{"compound": "cubic potassium tantalate", "system": "under biaxial strain of -3.6% in the (001) plane, other dimensions fixed", "measured": "unstrained KTaO3 (Pm-3m): band gap = 3.5 eV (powder, diffuse reflectance)", "method": "HSE06@PBE", "calculated bandgap [eV]": 4.0}
{"compound": "3R-copper aluminum oxide", "method": "DFT (LDA)", "calculated direct band gap [eV]": 2.510}
{"compound": "barium magnesium antimonide BaMg2Sb2", "space_group": "P-3m1", "measured": "density = 4.47 g/cm³ (Al2CaSi2 type, X-ray density), a = 4.77, c = 8.1 Å (diffraction)", "method": "DFT-PBEsol", "mass density [g/cm^3]": 4.507, "average nearest-neighbor distance ⟨d_NN⟩ [Å]": 3.008, "a-axis length [Å]": 4.761, "c [Å]": 8.060, "average Sb-site bond length (4 nearest neighbors) [Å]": 2.893}
{"compound": "NbMoN", "space_group": "P3m1", "method": "DFT-PBEsol", "mean atomic volume [A^3/atom]": 13}
{"compound": "bcc tantalum", "system": "4.5 GPa", "measured": "Ta (Im-3m) at ambient pressure: volume = 18.06 Å³/atom (diffraction)", "method": "EAM (force field)", "mean atomic volume [A^3/atom]": 18}
{"compound": "antifluorite sodium oxide", "method": "PBE+D3(BJ)", "remark": "doubtful", "m_h* (harmonic average over directions) [mₑ]": 5.050}
{"compound": "cesium iodide", "space_group": "Fm-3m", "measured": "CsI (B2 (CsCl-type), Pm-3m): band gap = 6.3 eV", "method": "DFT-PBEsol", "calculated direct band gap [eV]": 3.893}
{"compound": "zinc telluride", "system": "under biaxial strain of -3.6% in the (001) plane, other dimensions fixed", "method": "Stillinger-Weber (force field)", "strain-induced change in total energy [meV atom⁻¹]": 29.94, "avg. in-plane stress (+ = tension) [GPa]": -5.512}
{"compound": "vacancy-ordered double perovskite cesium hexachlorostannate", "system": "under biaxial strain of +1% in the (001) plane, other dimensions fixed", "measured": "unstrained Cs2SnCl6 (cubic vacancy-ordered perovskite, Fm-3m): optical gap = 4.4 eV (powder, optical absorption)", "method": "WC", "calculated direct band gap [eV]": 2.674}
{"compound": "geikielite (MgTiO3)", "space_group": "R-3", "system": "at 2.5 GPa", "measured": "MgTiO3 (R-3) at ambient pressure: volume = 10.26 Å³/atom (diffraction)", "method": "PET-OMAD-S (machine-learned potential)", "mean atomic volume [A^3/atom]": 10}
{"compound": "half-Heusler LiGaSi", "measured": "a = 6.091 Å (diffraction)", "method": "DFT-r2SCAN", "mass density [g/cm^3]": 3.467, "average nearest-neighbor distance ⟨d_NN⟩ [Å]": 2.535, "a-axis length [Å]": 5.855, "average Ga-site bond length (4 nearest neighbors) [Å]": 2.535}
{"compound": "half-Heusler TiIrSb", "space_group": "F-43m", "method": "DFT (LDA)", "enthalpy of formation [eV atom⁻¹]": -0.8}